1. Si$_3$Ge$_2$Sn (space group I-4m2), pressure: 3 GPa: HSE06 calculated smallest direct gap 0.740 eV
2. Cs$_3$NaAu$_2$AsP (space group Pm): OFR2 calculated band gap 0.42 eV
3. Ta$_4$CuGa (space group I422): r2SCAN resistivity from phonons at 300 K (in the basal plane) 80.02 μΩ cm, resistivity from phonons at 300 K (along c) 42.02 μΩ cm, electron-phonon coupling constant λ 0.458, electrons' mean free path at 300 K 3.510 nm
4. ZrNi2Ag3 (space group P6/mmm): PBEsol bulk modulus 145 GPa
5. Sn3GeO6 (space group R3): HSE06 calculated band gap 3.48 eV
6. BSi$_2$As (space group I-42d): HSE06 calculated smallest direct gap 0.644 eV
7. GaAl$_4$N$_5$ (space group I4/m), uniaxially strained by +0.5% along [001]: PBEsol (remark: without LO-TO splitting) top optical phonon 688 cm⁻¹
8. Rb2AsAgCl6 (space group Fm-3m): rSCAN calculated smallest direct gap 2.578 eV
9. AlBr2I (space group P-1), at 6 GPa: rVV10 lowest optical phonon at the zone centre (negative if imaginary) 60.20 cm⁻¹
10. RuCoGa2 (space group P4/mmm), on the lattice of RuPtGa2: WC calculated band gap 0.00 eV
11. Bi$_3$PS$_2$ (space group Immm): LDA lowest optical phonon at the zone centre (negative if imaginary) -51.32 cm⁻¹
12. MgScGa$_2$ (space group P4/mmm): LDA (remark: doubtful) mean Fermi velocity 7.696 10⁵ m/s
13. Y$_6$Cr$_2$InN$_3$ (space group C2/m): PBEsol (remark: not the ground state) energy of formation -0.68 eV per atom
14. BeZnSe2 (space group Pmn21): PBEsol energy of formation -0.72 eV per atom
15. CuSiS3 (space group C2/m): PBEsol+SOC net moment 0.08 μB per atom
16. Sr$_2$LaTaO$_6$ (space group R-3): r2SCAN mean electron mass 0.72 electron masses
17. MoCo$_2$ (space group Cmcm), pressure: 20 GPa: PBEsol+DMFT largest lasting moment of a d shell in the paramagnet 0.221 μB, largest instantaneous moment of a d shell 1.743 μB, mass enhancement of the quasiparticles 1.425
18. KHBr2 (space group R-3m): SevenNet-0 (machine-learned potential) volume 37.2 Å³ per atom
19. Te$_4$Sb$_3$AsCl$_4$ (space group Cm), biaxial ε$_∥$ = -1%, (001) plane: rVV10 longest distance from Te to its first shell of neighbours 3.073 Å, strain normal to the (001) plane 1.008 %
20. fcc palladium, uniaxially strained by -0.8% along [111]: rSCAN volume 14.9 Å³ per atom [expt.: unstrained Pd (Fm-3m): volume 14.71 Å³/atom (diffraction)]
21. L21 ScPd$_2$In: HSE06 (remark: without LO-TO splitting) top optical phonon 210 cm⁻¹
22. V6PtIn (space group Pm-3): LDA energy of formation -0.17 eV per atom
23. Cu$_2$SiO$_4$ (space group I-42d), biaxial ε$_∥$ = +1.6%, (001) plane: r2SCAN+D4 volume 11.1 Å³ per atom
24. CsOsF6 (space group R-3), -3% uniaxial strain along [1-100]: r2SCAN largest spin moment on one atom 1.673 μB, energy relative to the unstrained cell 1.542 meV/atom, uniaxial stress, positive in tension -0.996 GPa